Simulation summary

AgZnF3 in #62
functional: DFT-LDA
calculated band gap: 1.31 eV

CdZnW2O8 in #3, at 10 gigapascals
functional: HSE06@PBE
calculated band gap: 4.69 eV

Ta3Nb3V2N8 in P3m1, -3% uniaxial strain along [11-20]
functional: DFT (PBEsol)
calculated band gap: 0.00 eV

Ge2HfZrO6 in P4mm
functional: HSE06@PBE
calculated band gap: 2.45 eV

ordered Hf0.5Zr0.5Si in #11, -0.5% equibiaxial strain in (001)
functional: DFT-LDA
calculated band gap: 0.00 eV

CdSnO3 in C2/m, +2% biaxial strain in the (010) plane, other dimensions held
functional: HSE06@PBE
calculated band gap: 1.84 eV
measured: unstrained CdSnO3 (perovskite): band gap 3.0 eV

Cd4Hg2STe5 in #156, +2% [0001] uniaxial strain
functional: DFT-LDA
calculated band gap: 0.00 eV

InGa2AlP4 in #6, +1% equibiaxial strain in (010)
functional: HSE06@PBE
calculated band gap: 1.72 eV

NbN in Fm-3m, at 4.5 GPa
functional: r2SCAN meta-GGA
calculated band gap: 0.00 eV
measured: NbN (Fm-3m) at ambient pressure: band gap 0 eV (a metal, no gap)

LaNbO4 in #115
functional: HSE06 hybrid DFT
calculated band gap: 2.71 eV
measured: LaNbO4 (monoclinic fergusonite, C2/c): band gap 4.35 eV (powder, UV-vis diffuse reflectance)

LiOH in #129, [110] axis strained by -2.4%, remaining dimensions unchanged
functional: PBE0@PBE
calculated band gap: 6.98 eV

TiTaSi2 in Pm
functional: r2SCAN+SOC
calculated band gap: 0.00 eV